LaYO4 (P1, no. 1)
functional: vdW-DF-cx
electron band mass: 0.70 m_e

Ti3NbCo4Ni2Al2 (Cm)
functional: GGA-PBEsol
isotropic aggregate V_S: 2.934 km s⁻¹
Debye temperature derived from elastic moduli: 421.3 K

TiRuRh2 (P4/mmm, no. 123)
functional: GGA-PBEsol
room-temperature resistivity: 15.8 micro-ohm cm

Ge5Si3 (R3m), +2.4% uniaxial strain along [11-20], other dimensions held
functional: r2SCAN meta-GGA
ΔE vs. the undeformed cell: 6.390 meV per atom
uniaxial stress (+ tensile, − compressive): 3.844 GPa

Ta5Pt (Cmmm, no. 65)
functional: HSE06 hybrid DFT
remark: without LO-TO splitting
highest Γ-point phonon frequency: 189 cm⁻¹

Zn5S3Te2 (Imm2, no. 44)
functional: BLYP+U
calculated minimum direct band gap: 0.945 eV

half-Heusler YNiBi (F-43m, no. 216), at 4 gigapascals
functional: GW (G₀W₀@PBE)
calculated energy gap: 0.76 eV

LaIr (C2/m)
functional: HSE06 hybrid DFT
density of states within about 0.4 eV of the Fermi energy: 0.612 states/eV per atom

Mn2N (P63/mmc, no. 194), at 4 gigapascals
functional: HSE06 hybrid DFT
minimum optical phonon frequency ω_min at the Γ point (imaginary modes negative): 171.3 cm⁻¹

BaSrCd4Ag2Zn2 (Amm2, no. 38)
functional: HSE06 hybrid DFT
density of states within about 0.4 eV of the Fermi energy: 0.501 states/eV per atom
Voigt–Reuss–Hill shear modulus: 14.03 GPa
E_VRH: 37.73 GPa
highest phonon frequency at q = 0 for the cell used in the calculation: 163.8 cm⁻¹
BaCd2AgZn–SrCd2AgZn mixing energy (I4mm endmembers as reference): 0.683 meV per atom
isotropic Poisson ratio (VRH): 0.344

β-YAl3 (R-3m, no. 166)
functional: GGA-PBEsol
basal-plane ρ_e-ph at 300 K: 17.39 micro-ohm cm
phonon-limited resistivity along the c axis at 300 K: 16.75 micro-ohm cm
electron-phonon coupling strength λ: 0.271
electronic mean free path at T = 300 K: 11.98 nm

SrCrF6 (R-3, no. 148)
functional: LDA+U
net magnetic moment μ: 0.25 μB per atom

Cu2SiO4 (I-42d, no. 122), +0.8% isotropic strain within the (001) plane
functional: HSE06 hybrid DFT
largest local magnetic moment (spin contribution): 0.806 μB
ΔE vs. the undeformed cell: 0.824 meV per atom
average in-plane normal stress (+ tensile, − compressive): 1.504 GPa

RhAlF6 (R-3, no. 148)
functional: GGA-PBEsol
stiffness matrix element C33: 129.1 GPa
stiffness matrix element C44: 77.13 GPa
isotropic Poisson ratio (VRH): 0.137
aggregate compressional wave velocity V_P: 4.985 km s⁻¹
isotropic aggregate V_S: 3.234 km s⁻¹
Debye temperature derived from elastic moduli: 471.4 K

MgCd2HgSe4 (I-42m)
functional: PET-OMAD-S (machine-learned potential)
remark: without LO-TO splitting
highest Γ-point phonon frequency: 277 cm⁻¹

TaMoS3Te (P3m1), -1% biaxial strain in the (0001) plane
functional: rVV10
remark: doubtful: two programs disagree under rVV10
net magnetic moment μ: 0.12 μB per atom

Cs2AuAs (Cmcm)
functional: GGA-PBEsol
minimum optical phonon frequency ω_min at the Γ point (imaginary modes negative): 32.79 cm⁻¹

Cs2NbF4 (I4/mmm, no. 139)
functional: DFT-LDA
E_form: -2.52 eV per atom

Y2Ru2Ga (Immm, no. 71)
functional: vdW-DF3-opt1
average volume per atom: 19.5 Å³ per atom

Ti2NbIr (P42/mmc)
functional: r2SCAN+SOC
average volume per atom: 16.1 Å³ per atom

Rb2CaCl2I2 (I4/mmm), at 3 GPa
functional: B3LYP
calculated energy gap: 5.78 eV

Cr (Im-3m)
functional: r2SCAN meta-GGA
average volume per atom: 11.2 Å³ per atom
measured: volume = 11.99 Å³/atom (diffraction)

K2Ca2SbBi (P4mm)
functional: GGA-PBEsol
stiffness matrix element C13: 13.87 GPa
stiffness matrix element C33: 31.10 GPa
stiffness matrix element C44: 6.41 GPa
isotropic Poisson ratio (VRH): 0.286
aggregate compressional wave velocity V_P: 2.993 km s⁻¹
isotropic aggregate V_S: 1.640 km s⁻¹

Pt6CdAg3 (Pm)
functional: r2SCAN meta-GGA
average volume per atom: 16.0 Å³ per atom